Compound & Symmetry & System & Theory & Remark & Result & measured \\
\hline
Au3 P1 Y1 & I4mm, #107 & - & PBEsol & - & lowest zone-center optical phonon frequency (negative if imaginary) 52.65 cm⁻¹ & - \\
CoPt4Ni & P4/mmm & +1.5% uniaxial strain along [100] & MACE-MPA-0 (machine-learned potential) & - & lowest zone-center optical phonon frequency (negative if imaginary) 64.09 cm⁻¹ & - \\
Cd1 Hg3 Se4 & R3m, #160 & at 0.5 gigapascals & r2SCAN & - & lowest zone-center optical phonon frequency (negative if imaginary) 17.75 cm⁻¹ & - \\
Au3 Ni1 & P4/mmm, #123 & - & r2SCAN & - & lowest zone-center optical phonon frequency (negative if imaginary) 68.86 cm⁻¹ & - \\
Nb4SnC2P & P-6m2 & - & PET-MAD-S 1.6 (machine-learned potential) & - & lowest zone-center optical phonon frequency (negative if imaginary) 76.12 cm⁻¹ & - \\
Pt1 Rh1 Ti1 & Imm2, #44 & - & PET-OMAD-S (machine-learned potential) & - & lowest zone-center optical phonon frequency (negative if imaginary) 108.7 cm⁻¹ & - \\
Al1 Fe1 Mn2 & P4/mmm, #123 & - & HISS & doubtful: it relaxed to a cell whose proportions differ from the given one's by over 8% & lowest zone-center optical phonon frequency (negative if imaginary) 175.6 cm⁻¹ & - \\
rhombohedral bismuth telluride & - & - & rVV10 & - & lowest zone-center optical phonon frequency (negative if imaginary) 38.04 cm⁻¹; average lattice thermal conductivity at 300 K 1.446 W/mK; κ$_{lat}$ ⊥ c at 300 K 1.754 W/mK; directionally averaged lattice thermal conductivity at 300 K without isotope scattering 1.455 W/mK & thermal conductivity 0.016 W/(cm K), thermal conductivity 1.1 W/(m K) (in the basal plane, 295 K, less the electrons' part) \\
BAl4As4Sb & I-4m2 & +3% shear strain between [100] and [001] & PBEsol & - & lowest zone-center optical phonon frequency (negative if imaginary) 52.61 cm⁻¹ & - \\
SiSSe & Cmmm & at 8 GPa & r2SCAN+D3(BJ) & - & lowest zone-center optical phonon frequency (negative if imaginary) 63.49 cm⁻¹ & - \\
In1 Ir1 Mg1 Zr1 & F-43m, #216 & - & PBEsol & - & lowest zone-center optical phonon frequency (negative if imaginary) 129.8 cm⁻¹; average ε$_∞$ 20.35; mean long-wavelength refractive index 4.511; birefringence (n$_e$ − n$_o$) 0.000 & - \\
Cd2 Se1 Te3 Zn2 & P3m1, #156 & - & PET-OMat-S (machine-learned potential) & - & lowest zone-center optical phonon frequency (negative if imaginary) 25.82 cm⁻¹; average lattice thermal conductivity at 300 K 1.666 W/mK; κ$_{lat}$ ⊥ c at 300 K 1.668 W/mK; κ$_L$ along the c axis at 300 K 1.663 W/mK; directionally averaged lattice thermal conductivity at 300 K without isotope scattering 1.681 W/mK & - \\
Br1 Cs1 F2 & Pnnm, #58 & (010)-plane biaxial strain: +1.5%, cell clamped out of plane & PBEsol & - & lowest zone-center optical phonon frequency (negative if imaginary) 25.59 cm⁻¹; average ε$_∞$ 2.333; mean long-wavelength refractive index 1.527 & - \\
Cd3 S3 Te1 Zn1 & R3m, #160 & - & LC-ωPBE & - & lowest zone-center optical phonon frequency (negative if imaginary) 54.26 cm⁻¹ & - \\
Nb1 Pd1 & Pmma, #51 & - & PBEsol & - & lowest zone-center optical phonon frequency (negative if imaginary) 76.23 cm⁻¹ & - \\
B1 Co1 Pt1 Y2 & P4/mmm, #123 & biaxial ε$_∥$ = -1.5%, (110) plane & HSE06 & - & lowest zone-center optical phonon frequency (negative if imaginary) -62.52 cm⁻¹ & - \\
Co1 Fe1 Ni2 & P4/mmm, #123 & biaxial ε$_∥$ = +1%, (001) plane & MACE-MPA-0 (machine-learned potential) & - & lowest zone-center optical phonon frequency (negative if imaginary) 179.2 cm⁻¹ & - \\
Ti3Zn2Cd & Cmmm & - & r2SCAN & - & lowest zone-center optical phonon frequency (negative if imaginary) 122.8 cm⁻¹ & - \\
Cs3Au2I & Immm & - & HSE06 & - & lowest zone-center optical phonon frequency (negative if imaginary) 26.78 cm⁻¹ & - \\
Hf1 Pd1 Si2 Zn1 & I-4m2, #119 & - & PBEsol & - & lowest zone-center optical phonon frequency (negative if imaginary) 113.8 cm⁻¹; ρ$_{ab}$ (phonon-limited, 300 K) 35.66 uOhm cm; c-axis resistivity due to electron-phonon scattering at 300 K 44.74 uOhm cm; e-ph coupling constant 0.399; electron mean free path at 300 K 7.900 nm & - \\
B2 Cr2 In1 & Cmmm, #65 & - & HSE06 & - & lowest zone-center optical phonon frequency (negative if imaginary) 116.1 cm⁻¹ & - \\
Al2 Ni1 Rh1 & P4/mmm, #123 & - & SevenNet-l3i5 (machine-learned potential) & - & lowest zone-center optical phonon frequency (negative if imaginary) 97.33 cm⁻¹ & - \\
Cr1 Ir1 Te1 & Cmcm, #63 & - & HSE06+D3(BJ) & - & lowest zone-center optical phonon frequency (negative if imaginary) 87.05 cm⁻¹ & - \\
Hg3GeO4 & P1 & - & rVV10 & - & lowest zone-center optical phonon frequency (negative if imaginary) 43.45 cm⁻¹ & - \\